First-principles data

1. SbPOCl8 (Pnma), external pressure of 1.5 GPa: PET-OMat-S+D3(BJ) (machine-learned potential) (remark: without LO-TO splitting) highest zone-center phonon 1092 cm-1
2. C7H7NO3S (P-1), external pressure of 4 GPa: PET-MAD-S 1.6+D3(BJ) (machine-learned potential) volume 8 Å³/atom [experimental value: C7H7NO3S (P-1) at ambient pressure: volume = 10.10 Å³/atom (120 K, diffraction)]
3. AlB4N5 (I-4m2): DFT (LDA) electron effective mass 0.50 m_e
4. rhombohedral LaAlO3: DFT-HSE06 lattice constant a 5.359 Å, lattice constant c 13.07 Å, density 6.556 g/cm³, mean distance to the nearest neighbour 2.019 Å, shortest distance from O to its first shell of neighbours 1.901 Å, longest distance from O to its first shell of neighbours 1.901 Å [experimental value: a = 3.793 Å (perovskite, pseudocubic lattice parameter), density = 6.51 g/cm³ (pseudocubic perovskite, single crystal, 298 K)]
5. SrCa3O4 (Pm-3m): DFT-HSE06 formation energy -2.9 eV/atom
6. Pb7S3SeTe3 (R3m), -4.5% biaxial strain in the (10-10) plane: DFT-r2SCAN volume 29 Å³/atom
7. C5FeS5 (C2/c): TPSSh theoretical band gap 2.7 eV
8. CaTaNbIr3 (I4/mmm): SCAN+rVV10 density of states within about 0.4 eV of the Fermi level 0.735 states/eV per atom
9. In2GaBP4 (Aem2): DFT (LDA) (remark: doubtful: it includes the strain energy of another functional's geometry) energy relative to the Pmm2 order -30.07 meV/atom
10. SrPdMnGe2 (I-4m2): DFT-PBEsol density of states within about 0.2 eV of the Fermi level 0.508 states/eV per atom, spin polarisation near the Fermi level 18.79 %, largest spin moment on one atom 3.144 μB, magnetocrystalline anisotropy (positive for an easy axis) 0.022 meV/atom, magnetocrystalline anisotropy per volume (positive for an easy axis) 0.184 MJ/m³, orbital moment of the most magnetic element 0.006 μB
11. Nb3Al2 (P4/mbm), at 5 GPa: DFT-r2SCAN change in volume -2.806 %
12. YCoGeSi (Cmcm): DFT-PBEsol volume 16 Å³/atom
13. ZrNi2Cd3 (P6/mmm): DFT (LDA) (remark: doubtful: it includes the strain energy of another functional's geometry) formation energy 0.1 eV/atom
14. Li2MgZrSeS3 (Pm): HSEsol theoretical smallest direct gap 1.353 eV, hole mass (harmonic mean over directions) 0.650 m_e
15. C4Te6 (P2_1/c): PBEsol+D3(BJ)+SOC theoretical band gap 0.4 eV
16. Cu12In3Sn (P4/mmm): r²SCAN+rVV10 theoretical band gap 0.0 eV